First-principles data

Compound	Space group	Theory	Result	lab value
Pd	-	PBEsol	intrinsic resistivity at 300 K 8.3 micro-ohm cm	resistivity 10.8 μΩ cm (bulk value)
InAlP2	P3m1	GW (G0W0 from PBE)	calculated lowest direct bandgap 2.411 eV	In0.5Al0.5P (zincblende random alloy, F-43m): smallest direct gap 2.6 eV (film, low-temperature optical absorption)
inverse perovskite PbBa₃O	Pm3̄m, No. 221	PET-OMAD-S (machine-learned potential)	G_VRH 23.95 GPa; Young's modulus (Voigt–Reuss–Hill average) 59.40 GPa; elastic modulus C11 67.19 GPa; elastic modulus C12 23.62 GPa; elastic modulus C44 25.50 GPa; ν_VRH 0.240	-
TiAgIrRu	P3m1, No. 156	PBEsol	mass per unit volume 12.52 g/cm3; mean nearest-neighbour distance 2.676 Å; unit-cell parameter a 2.739 Å; lattice constant c 9.164 Å; mean bond length between the Ti site and its 12 nearest neighbours 2.776 Å	-